DFT results

- Cs4Te3S3 (space group P21), (101) surface: r2SCAN+rVV10 surface energy 0.3 J m⁻²
- Be5PoTe4 (space group I-4): HSE06 calculated smallest direct gap 3.09 eV
- orthorhombic Au<sub>2</sub>GaRb (space group Pmna), (102) slab: r²SCAN workfunction 2.6 eV
- monoclinic B<sub>6</sub>CrMo<sub>2</sub>P<sub>12</sub>Si<sub>2</sub> (space group C2): HSE06 volume per atom 16 Å3/atom
- monoclinic Hg<sub>2</sub>KMo<sub>2</sub>NbSe<sub>4</sub>Te<sub>2</sub> (space group Cm): r²SCAN calculated smallest direct gap 0.82 eV
- hexagonal Hf<sub>2</sub>Mo<sub>3</sub>Si (space group P6<sub>3</sub>/mmc), (10-13) slab: r²SCAN surface energy 2.6 J m⁻²
- tetragonal Be<sub>2</sub>LaN<sub>2</sub> (space group I4/mcm): r2SCAN+rVV10 K<sub>0</sub> 139 GPa
- monoclinic S<sub>8</sub>Sc<sub>4</sub>Sn (space group C2/m): r²SCAN net magnetization 0.0 μ_B/atom
- hexagonal distrontium stannate (space group P-62m): r²SCAN enthalpy of formation -2.6 eV/atom
- NdZnPO (space group R-3m): r²SCAN maximum directional lattice thermal conductivity at 300 K from the Boltzmann transport equation with r2SCAN 11.20 W/(m K)
- orthorhombic MnO<sub>4</sub>Ta (space group Cmmm): r²SCAN largest atomic magnetic moment 3.29 Bohr magnetons, magnetization 0.00 T, energy advantage of parallel spin alignment over the best alternative arrangement -63 meV per magnetic atom
- cubic NbW<sub>3</sub> (space group Fm-3m): r²SCAN resistivity ρ at 300 K 5 μΩ cm
- TiNb2 (space group P-3m1): r2SCAN+rVV10 K<sub>0</sub> 156 GPa
- tetragonal GeMgMn (space group P4/nmm): r²SCAN largest atomic magnetic moment 3.58 Bohr magnetons, magnetization 0.00 T, spin polarization ratio at the Fermi energy (absolute value) 0.00 %, energy advantage of parallel spin alignment over the best alternative arrangement -150 meV per magnetic atom; vs experimental value: ordered moment 2.9 μB (powder, for Mn, 2 K, neutron diffraction)
- rock-salt calcium polonide, carriers: electrons: PBEsol, with HSE06's band energies electron mobility μ<sub>e</sub> along the most favorable axis, from full electron–phonon matrix elements 120 cm² V⁻¹ s⁻¹, n-type weighted mobility μ<sub>n</sub>(m<sub>d</sub>*/m<sub>0</sub>)^(3/2) 100 cm² V⁻¹ s⁻¹, electron momentum relaxation time 24 fs, thermopower magnitude at an electron density of 10¹⁸ cm⁻³ from the same model 440 μV/K, acoustic-mode share of the resistance to electron transport, to the nearest 5 percent 0.00 %, HSE06 electron DOS effective mass 0.88 m_e
- tetragonal MoSiTc<sub>2</sub> (space group P4/mmm): GGA-PBEsol crystallographic density D<sub>x</sub> 9.63 g cm⁻³, decomposition energy ΔE<sub>d</sub> (compound minus competing phases) 123 meV atom⁻¹, electronic density of states at the Fermi level N(E<sub>F</sub>) 0.78 per eV per atom
- rhombohedral BeSe<sub>2</sub>Zn (space group R3m): r2SCAN+rVV10 volume per atom 20 Å3/atom
- cubic BiInNb<sub>6</sub> (space group Pm-3): r²SCAN crystallographic density D<sub>x</sub> 9.64 g cm⁻³, energy of cohesion 5.45 eV/atom, electronic density of states at the Fermi level N(E<sub>F</sub>) 1.422 per eV per atom
- cubic ordered InAs<sub>0.875</sub>P<sub>0.125</sub> (space group F-43m): r2SCAN+rVV10 volume per atom 28 Å3/atom
- orthorhombic Cs<sub>4</sub>KNiO<sub>4</sub> (space group Pbca): Boltzmann equation in r2SCAN+U (remark: without scattering by spins) ratio of κ<sub>ph</sub> along the most conductive direction to that along the least conductive (300 K, Boltzmann equation, r²SCAN+U) 1.66, lowest directional κ<sub>L</sub> at 300 K (r2SCAN+U, phonon BTE) 0.33 W/(m K), κ<sub>l</sub>,avg at T = 300 K from r²SCAN+U 0.43 W/(m K)
- scacchite (MnCl2) (space group R-3m), temperature: 300: Boltzmann equation in r2SCAN+U+rVV10 mean relative phonon linewidth at 300 K (BTE, r2SCAN+U) 3.10 %, κ<sub>C</sub>/(κ<sub>P</sub> + κ<sub>C</sub>) at T = 300 K (r2SCAN+U phonon BTE) 3.00 %
- monoclinic CdF<sub>5</sub>Lu (space group P2<sub>1</sub>/c): PBE0 static dielectric constant ε<sub>0</sub> 10
- cubic Ca<sub>3</sub>InO (space group Pm-3m): Meep, on r2SCAN wire grid polarizer contrast ratio at 248 nm 14.8 dB, wire grid polarizer transmission (248 nm) 39 %
- hexagonal ordered Ga<sub>0.5</sub>Al<sub>0.5</sub>Si<sub>2</sub>As (space group P6<sub>3</sub>mc): HSE06 minimum vertical separation between the two lowest conduction bands near the CBM (HSE06, up to 5 eV) 0.00 eV, HSE06 limited electron DOS mass 1.80 m_e